DFT results

Cs2Al2SO3 (R-3m) | PBE | formation energy: -2.17 eV/atom
tetragonal lead titanium oxide (P4mm) | PBEsol | formation energy: -2.36 eV/atom [measured: formation enthalpy -1194 kJ/mol (298 K, Kubaschewski's thermochemical tables)]
Li2HfTeO6 (R3) | r2SCAN | formation energy: -2.42 eV/atom
InGaAl2S6 (Pm) | MACE-MPA-0 (machine-learned potential) | formation energy: -0.79 eV/atom
ordered Ga0.5Sc0.5N (P-4m2) | SCAN | formation energy: -1.16 eV/atom
Ga3PAsSb (P3m1) | PBE | formation energy: -0.26 eV/atom
klockmannite copper monoselenide | MACE-MPA-0 (machine-learned potential) | formation energy: -0.13 eV/atom [measured: formation enthalpy -39.5 kJ/mol, or -0.205 eV/atom (α, 298.15 K, direct synthesis calorimetry)]
TiNbS3Se (P3m1) | PBE+D3(BJ) | formation energy: -1.16 eV/atom
RuCo2NiSi8 (R3m) | SevenNet-l3i5 (machine-learned potential) | formation energy: -0.44 eV/atom
germanium(II) sulfide (P6_3/mmc) | PBEsol (remark: doubtful: it includes the strain energy of another functional's geometry) | formation energy: -0.20 eV/atom [measured: GeS (Pnma): formation enthalpy -69 kJ/mol (298 K)]
fluorite titania | r2SCAN | formation energy: -3.07 eV/atom [measured: TiO2 (tetragonal (γ)): formation enthalpy -944 kJ/mol (298 K)]
ZrSi3C2Ge2 (Pmm2) | PET-MAD-S 1.6 (machine-learned potential) | formation energy: 0.12 eV/atom
Rb3GdO3 (I-43m) | PBE+U | formation energy: -2.02 eV/atom
InBN2 (P-6m2) | rev-vdW-DF2 | formation energy: 1.10 eV/atom
LiSbSe2 (R-3m) | WC | formation energy: -0.70 eV/atom
TiMoGe4 (P2/c) | BLYP | formation energy: 0.02 eV/atom